Computed values

Formula  Space group  Method  Calculated least direct gap [eV]  measured
Bi1 Cl2 I1  P2$_{1}$/m  HSE06  2.58  -
Se1 Te1 W1  P-3m1  HSE06  1.80  -
Cd3 La1 P3  P6$_{3}$/mmc  HSE06  1.59  -
ThTeO4  Pca21  r2SCAN+rVV10  3.49  -
ScCl3  R-3  optB86b-vdW  3.77  -
Hg1 Sn1 Te4 Tl2  I-42m  HSE06  0.81  -
Cu3 K1 S2  C2/m  HSE06  1.62  band gap = 1.46 eV (powder, UV-vis absorption)
Ac1 B1 O3  P2$_{1}$/m  r2SCAN  5.31  -
zincblende gallium arsenide  -  HSE06  1.45  band gap = 1.43 eV (zincblende)
Br9 Cs3 Sc2  P6$_{3}$/mmc  HSE06  4.16  -
thorium nitride iodide  P4/nmm  HSE06  3.72  -
LiMgVO4  Cmcm  HSE06  5.20  band gap = 3.43 eV (powder, UV-Vis diffuse reflectance)